{"formula": "BaHfN₂", "sg": "P4/nmm, no. 129", "xc": "LDA", "volume per atom [Å³ per atom]": 17.2}
{"formula": "TiWCAs", "sg": "P6₃mc, no. 186", "xc": "LDA", "volume per atom [Å³ per atom]": 12.7}
{"formula": "BiGaO3", "sg": "Cm", "xc": "MACE-MPA-0 (machine-learned potential)", "volume per atom [Å³ per atom]": 13.8}
{"formula": "RuB", "sg": "P63/mmc", "xc": "PBEsol", "volume per atom [Å³ per atom]": 9.9}
{"formula": "Mg₂Ti₃Ag", "sg": "P4/mmm, no. 123", "xc": "PBEsol", "remark": "doubtful: it relaxed to a cell whose proportions differ from the given one's by over 8%", "volume per atom [Å³ per atom]": 17.8}
{"formula": "La3YSe6", "sg": "P3m1", "xc": "HSE06", "volume per atom [Å³ per atom]": 29.3}
{"formula": "Hf₄PtCu", "sg": "P4/mmm, no. 123", "xc": "r2SCAN", "volume per atom [Å³ per atom]": 19.0}
{"formula": "Be₂ZnHgS₄", "sg": "P4̄2m, no. 111", "xc": "PBEsol+U", "volume per atom [Å³ per atom]": 17.7}
{"formula": "Fe₃Zn", "sg": "P6̄m2, no. 187", "xc": "HSE12", "volume per atom [Å³ per atom]": 11.1}
{"formula": "Nb₂MoPt", "sg": "Fm3̄m, no. 225", "xc": "AM05", "volume per atom [Å³ per atom]": 16.3}
{"formula": "Mn₆N", "sg": "P3̄1m, no. 162", "case": "-1.6% (0001) biaxial strain", "xc": "r2SCAN+rVV10", "volume per atom [Å³ per atom]": 9.6}
{"formula": "Li₂PtH₄", "sg": "I4/mmm, no. 139", "xc": "PET-MAD-S 1.6 (machine-learned potential)", "volume per atom [Å³ per atom]": 9.4}
{"formula": "NaCd₂GaSe₃S", "sg": "Cm, no. 8", "xc": "r2SCAN", "volume per atom [Å³ per atom]": 26.8}
{"formula": "InB₃AsPSb₂", "sg": "P1, no. 1", "xc": "SOGGA11", "volume per atom [Å³ per atom]": 18.4}
{"formula": "CdSnGePAs", "sg": "P1, no. 1", "xc": "PBEsol", "volume per atom [Å³ per atom]": 23.5}
{"formula": "Ca₂SnTe₃", "sg": "Immm, no. 71", "xc": "PET-OMAD-S (machine-learned potential)", "volume per atom [Å³ per atom]": 31.4}
{"formula": "BiSc₂AlN₄", "sg": "Pmmm, no. 47", "xc": "SevenNet-0 (machine-learned potential)", "volume per atom [Å³ per atom]": 12.0}
{"formula": "sodium bisulfide", "sg": "I4mm, no. 107", "xc": "r2SCAN", "volume per atom [Å³ per atom]": 18.6}
{"formula": "Cu₁₀InSn", "sg": "C2/m, no. 12", "xc": "BEEF-vdW", "volume per atom [Å³ per atom]": 14.0}
{"formula": "SnSi₃", "sg": "Imm2, no. 44", "case": "under uniaxial strain of -1.6% in the [001] direction", "xc": "r2SCAN", "volume per atom [Å³ per atom]": 23.2}
{"formula": "MgHg₃Se₄", "sg": "P4̄3m, no. 215", "xc": "PET-OMAD-S (machine-learned potential)", "volume per atom [Å³ per atom]": 28.1}
{"formula": "full-Heusler Ba₂AuSb", "case": "+3% (001) biaxial strain", "xc": "LDA", "volume per atom [Å³ per atom]": 33.7}
{"formula": "beta-tellurium(VI) oxide", "xc": "LDA", "volume per atom [Å³ per atom]": 11.1, "measured": "volume 11.35 Å³/atom (diffraction)"}
{"formula": "NbNiCu₂", "sg": "Pmmn, no. 59", "xc": "optB86b-vdW", "volume per atom [Å³ per atom]": 13.0}
{"formula": "SnSeS₄", "sg": "P2/m, no. 10", "case": "at 8 GPa", "xc": "rVV10", "volume per atom [Å³ per atom]": 19.7}
{"formula": "ScNbAl₄", "sg": "F4̄3m, no. 216", "xc": "PBEsol", "volume per atom [Å³ per atom]": 16.5}
{"formula": "monoclinic sodium azide", "xc": "PBEsol", "volume per atom [Å³ per atom]": 14.5}
{"formula": "YHf2N3", "sg": "P-3m1", "xc": "mBEEF", "volume per atom [Å³ per atom]": 12.2}
{"formula": "VRu₅", "sg": "Cmmm, no. 65", "xc": "MACE-MPA-0 (machine-learned potential)", "volume per atom [Å³ per atom]": 13.9}
{"formula": "PtAg₃", "sg": "C2/m, no. 12", "xc": "PBEsol", "volume per atom [Å³ per atom]": 16.1}
{"formula": "MnCoAl", "sg": "P4/nmm, no. 129", "xc": "PBEsol", "volume per atom [Å³ per atom]": 11.2}
{"formula": "CuSi₂", "sg": "Fm3̄m, no. 225", "xc": "OFR2", "volume per atom [Å³ per atom]": 14.7}